| Crystal | Space group | System | Functional | Remark | Result | measured |
|---|---|---|---|---|---|---|
| Ni3Se4 | Fd-3m | - | r²SCAN+rVV10 | - | net spin moment 0.06 μB per atom | - |
| TlReO<sub>4</sub> | P4/nbm | - | r²SCAN | - | calculated density 6.80 g cm⁻³; energy above the lowest-energy combination of other phases 28 meV per atom; cohesive energy (E<sub>coh</sub>) 5.13 eV atom⁻¹ | TlReO4 (phase not stated): density 6.89 g/cm³ |
| ScTaFe4 | F-43m | - | GGA-PBE | - | max. atomic moment 1.82 μB; spontaneous magnetization 0.87 T; abs((N_↑ − N_↓)/(N_↑ + N_↓)) at E<sub>F</sub> 12 %; energy gain of the FM state over the most stable alternative spin configuration 63 meV per magnetic atom | ScTaFe4 (alloy, P63/mmc): ordered moment 0.38 μB (for Fe, 1.5 K, neutron powder diffraction) |
| KBe<sub>2</sub>(BO<sub>3</sub>)F<sub>2</sub> | R-3c | - | r²SCAN+rVV10 | - | net spin moment 0.00 μB per atom | - |
| Mn<sub>4</sub>FeH | I4/m | - | r²SCAN | - | net spin moment 0.00 μB per atom | - |
| MgCr2HfN4 | P2/m | - | r²SCAN | - | formation energy from the elements -1.26 eV atom⁻¹ | - |
| Ba<sub>3</sub>Mg<sub>6</sub>Pt<sub>2</sub>Cu<sub>4</sub> | I4/mmm | - | r²SCAN | - | average volume per atom 23.2 Å^3/atom | - |
| ThTiO<sub>4</sub> | P2<sub>1</sub>/c | - | HSE | - | computed direct gap E<sub>g</sub>^dir 4.77 eV | - |
| Mn<sub>2</sub>TiRuO<sub>6</sub> | R3 | - | r²SCAN+U | - | formation energy from the elements -2.18 eV atom⁻¹ | - |
| Cu2Si2S5 | C2 | - | HSEsol | - | formation energy from the elements -0.62 eV atom⁻¹ | - |
| FrLiMgI<sub>4</sub> | P4/nbm | - | HSE | - | computed direct gap E<sub>g</sub>^dir 4.82 eV | - |
| Ba<sub>2</sub>Rh<sub>9</sub>Zn<sub>2</sub>In<sub>6</sub> | R-3m | ISPIN = 1 | r²SCAN | - | average volume per atom 19.2 Å^3/atom | - |
| CaCu5-type LaNi5 | P6/mmm | - | r²SCAN | - | max. atomic moment 0.49 μB; spontaneous magnetization 0.25 T; abs((N_↑ − N_↓)/(N_↑ + N_↓)) at E<sub>F</sub> 56 %; energy gain of the FM state over the most stable alternative spin configuration 25 meV per magnetic atom | - |
| PbBr<sub>3</sub> | Pm-3m | - | r²SCAN+rVV10 | - | computed E<sub>g</sub> 0.00 eV | - |
| Zr<sub>2</sub>VOs<sub>3</sub> | P6<sub>3</sub>/mmc | - | GGA-PBE | - | formation energy from the elements -0.45 eV atom⁻¹ | - |
| KLi<sub>2</sub>NbO<sub>4</sub> | P3<sub>1</sub>21 | - | an optimally tuned hybrid (PBE-based) | - | tuned fraction of short-range exact exchange 27.0 %; spread of the Wannier function used for tuning 1.17 Å² | - |
| Fe<sub>5</sub>Zn<sub>2</sub>P | I4/mcm | - | r²SCAN | - | net spin moment 1.64 μB per atom | - |
| CaLa<sub>3</sub>V<sub>4</sub>O<sub>12</sub> | P-42m | - | r²SCAN | - | net spin moment 0.00 μB per atom | - |
| SrHF | P4/nmm | - | r²SCAN | - | average volume per atom 15.9 Å^3/atom | - |
| rock-salt AgBr | Fm-3m | - | r²SCAN+rVV10 | - | calculated density 6.60 g cm⁻³; energy above the lowest-energy combination of other phases -143 meV per atom | density 6.473 g/cm³ (cubic, 293 K) |
| Li4Mo5F19 | C2/m | - | r²SCAN+U | the magnetic order is undecided | net spin moment 0.00 μB per atom | - |
| CaMg<sub>2</sub>InN<sub>3</sub> | P3m1 | - | r²SCAN | - | calculated density 4.23 g cm⁻³; energy above the lowest-energy combination of other phases 4 meV per atom; cohesive energy (E<sub>coh</sub>) 3.92 eV atom⁻¹ | - |
| LiMn2Zn2P3 | Cm | - | HSE | - | computed direct gap E<sub>g</sub>^dir 1.69 eV | - |
| Eu(OH)<sub>2</sub>I | P2<sub>1</sub>/m | - | the free ion's multiplets | - | μ<sub>eff</sub> (free f ion, 300 K) 3.1 μB | - |
| LiCu<sub>2</sub>Ga | Fm-3m | - | the RPA on formation and cohesion (on PBEsol's orbitals) | - | E<sub>f</sub> (RPA) -0.22 eV atom⁻¹; atomisation energy per atom within the random phase approximation (RPA) 2.86 eV atom⁻¹ | - |
| Mn(OH)Cl | Pnma | - | r²SCAN+U+rVV10 | - | calculated density 3.17 g cm⁻³; energy above the lowest-energy combination of other phases -26 meV per atom | - |
| LiBSe<sub>2</sub> | I-42d | - | HSE | - | formation energy from the elements -0.65 eV atom⁻¹ | - |
| AgClF | Cmmm | - | r²SCAN | the magnetic order is undecided | max. atomic moment 0.45 μB; spontaneous magnetization 0.17 T; abs((N_↑ − N_↓)/(N_↑ + N_↓)) at E<sub>F</sub> 6 %; energy gain of the FM state over the most stable alternative spin configuration 1 meV per magnetic atom | - |
| VAu<sub>3</sub> | P4/mmm | - | DFT-LDA | - | net spin moment 0.00 μB per atom | - |
| Fe<sub>5</sub>O<sub>8</sub> | F-43m | - | r²SCAN | - | calculated density 4.69 g cm⁻³; energy above the lowest-energy combination of other phases 166 meV per atom; cohesive energy (E<sub>coh</sub>) 5.00 eV atom⁻¹; density of states at the Fermi energy 0.12 per eV per atom | - |
| CdZn3Te4 | I-42m | - | HSEsol | - | average volume per atom 29.4 Å^3/atom | - |
| AuI | P42/ncm | - | HSE | - | computed E<sub>g</sub> 2.57 eV | - |